Calculated properties

Compound & Space group & Case & Theory & Remark & Result & experimental value \\
\hline
lanthanum yttrium oxide LaYO₃ & P3m1 & (112̄0) face, 3.8 Å thick film & DFT (PBE) & doubtful: it includes the strain energy of another functional's geometry & surface formation energy 0.93 J/m2 & - \\
indium telluride InTe & P6₃/mmc & 2D sheet, thickness of 2 layers & PBE+D2 & - & calculated bandgap 0.96 eV & InTe (P63/mmc): band gap = 1.8 eV (film, 2 layers, scanning tunnelling spectroscopy) \\
InAlAsSb(112̄0) surface & R3m & 8.8 Å thick film & DFT (PBE) & - & surface formation energy 0.48 J/m2 & - \\
strontium hafnium tin oxide Sr₂HfSnO₆ & I4/m & neutral vacancy on the Sr sublattice, 30 atoms/cell & DFT (PBEsol) & - & mean outward relaxation of the nearest neighbours around the defect 0.135 Å; largest displacement magnitude among host-lattice atoms 0.271 Å & - \\